Al4GaN5 in I-4, no. 82 / optPBE-vdW / volume 10.9 Å³ per atom
β-AuSe / r2SCAN+D3(BJ)-ATM+SOC / volume 23.9 Å³ per atom [experiment: volume 23.02 Å³/atom (diffraction)]
AlGa2As3 in C222, no. 21 / PET-MAD-S 1.6+D3(BJ) (machine-learned potential) / elastic Debye temperature 339.7 K
Mg2S3O in P2_1, no. 4 / r2SCAN meta-GGA / formation energy -1.27 eV per atom